SnSSe, 2D form | LDA (remark: doubtful) | electron affinity: 5.3 eV
Sr₂ZrSnO₆ in I4/m | GGA-PBEsol | mean electron mass: 0.51 electron masses
Li₆NBr₃ in Fm-3m | GGA-PBE | volume: 18 Å³ per atom [experimental value: volume 17.59 Å³/atom (diffraction)]
alpha-beryllium chloride | MACE-MPA-0+D3(BJ) (machine-learned potential) (remark: without LO-TO splitting) | top optical phonon: 666 cm⁻¹
NiAs-type niobium monosulfide in P6₃/mmc | GGA-PBE | bulk modulus: 163 GPa
In3GaTe2Se2 in Cm, -1.5% uniaxial strain along [100], other dimensions held | LDA | energy relative to the unstrained cell: 0.643 meV/atom | uniaxial stress, positive in tension: -0.474 GPa
MgCdSn2O6 in R3, at 5 GPa | HSE06@PBE | calculated smallest direct gap: 3.607 eV
GaIn₂BSb₄ in Pm | GGA-PBE | density of states within about 0.2 eV of the Fermi level: 0.134 states/eV per atom
Sn₅Pb₄Si in R3m | GGA-PBE | energy of formation: 0.2 eV per atom
IrRhAl2 in P4/mmm | PET-OMat-S (machine-learned potential) | energy of formation: -1.0 eV per atom
ZnCdHg₂S₂Te₂ in P3m1, ε_biax = +1% in the (0001) plane | PET-OMat-S (machine-learned potential) | volume: 30 Å³ per atom
β-Ge3N4 in P63/m, -1.5% biaxial strain in the (0001) plane, other dimensions held | GGA-PBE (remark: doubtful) | hole mass (harmonic mean over directions): 1.714 m_e
PbZrCO in P3m1 | rev-vdW-DF2 | hole mass (harmonic mean over directions): 2.058 m_e
GaAlPSb in Pmm2 | LDA (remark: without LO-TO splitting) | top optical phonon: 405 cm⁻¹
CaMn₂SbBi in P3m1 | optB88-vdW | net moment: 0.0 μB per atom
vanadium nitride (VN) in Fm-3m, external pressure of 9 GPa | PET-OMat-S (machine-learned potential) | volume: 9 Å³ per atom [experimental value: VN (Fm-3m) at ambient pressure: volume 8.77 Å³/atom (diffraction)]
In₄PAsSb₂ in Fmm2 | GGA-PBE (remark: doubtful: it includes the strain energy of another functional's geometry) | energy relative to the I-4 order: 16.33 meV/atom
NiIn₂F₈ in P2₁/c | PBE+U | lattice constant a: 5.944 Å | lattice constant b: 4.464 Å | lattice constant c: 12.00 Å | β of the conventional cell: 109.0 °
RbCuTiN2 in P-4m2 | SevenNet-l3i5 (machine-learned potential) | volume: 18 Å³ per atom
WMo₃S₄Se₄ in Cm, uniaxial [001] strain of +4.5% | PBE+D3(BJ) | volume: 19 Å³ per atom
Rb₄HgP₂ in R-3m, fixed K₄HgP₂ cell | rev-vdW-DF2 | mean electron mass: 0.28 electron masses
barium nonahydridorhenate (BaReH₉) in P6₃/mmc | HSE06@PBE | calculated smallest direct gap: 4.959 eV
Pb2SnSe3 in Pmmm | GGA-PBEsol | density of states within about 0.4 eV of the Fermi level: 0.398 states/eV per atom
β-germanium tetrabromide, ε_biax = +4.5% in the (001) plane | HSE06@PBE | calculated smallest direct gap: 4.239 eV